Crystal & Symmetry & Case & experimental value & Functional & Remark & Result \\
\hline
Zn6SnSiNF & F-43m & - & - & r2SCAN & - & mass per unit volume 6.176 g/cm^3; mean nearest-neighbor separation 2.264 Å; length of lattice vector a 8.505 Å; ⟨d⟩ from the Zn site to its 2 NNs 2.126 Å \\
CaSiH6 & R-3 & - & - & EV93 & - & harmonic average of the effective mass of holes over crystal directions 0.915 m₀ \\
Ca2Pd3As (calcium palladium arsenide) & R-3m & - & - & WC & doubtful: it includes the strain energy of another functional's geometry & ΔE_f -0.82 eV atom⁻¹ \\
LaZrNi2Ge2 (lanthanum zirconium nickel germanide) & P-3m1 & - & - & MACE-MPA-0 (machine-learned potential) & - & average volume per atom 18.7 Å³ per atom \\
MnAl6Pb2 intermetallic & P-62m & - & - & PBEsol & - & bulk modulus 64 GPa \\
Cs2TlAs (cesium thallium arsenide) & Amm2 & - & - & SevenNet-0 (machine-learned potential) & doubtful: it relaxed to a cell whose proportions differ from the given one's by over 8% & ΔE_f -0.39 eV atom⁻¹ \\
Rb2Na3Br5 (rubidium sodium bromide) & C2/m & - & - & r2SCAN & - & average volume per atom 32.5 Å³ per atom \\
V2FeCo3 intermetallic & C2 & (001)-plane biaxial strain: +3% & - & r2SCAN & doubtful & total magnetic moment per atom 0.88 Bohr magnetons per atom \\
C7H6N2 & P21 & at a pressure of 0.5 GPa & - & LDA & doubtful & harmonic average of the effective mass of holes over crystal directions 6.022 m₀ \\
ScAuGa intermetallic & P-6m2 & - & - & r2SCAN & - & ΔE_f -0.82 eV atom⁻¹ \\
RhSn2 intermetallic & I4/mcm & - & volume 19.25 Å³/atom (diffraction) & MACE-MPA-0 (machine-learned potential) & - & average volume per atom 20.1 Å³ per atom \\
SrZn6 & P4/mmm & - & - & MS2 & - & DOS within ~0.2 eV of E_F 0.497 states/eV per atom \\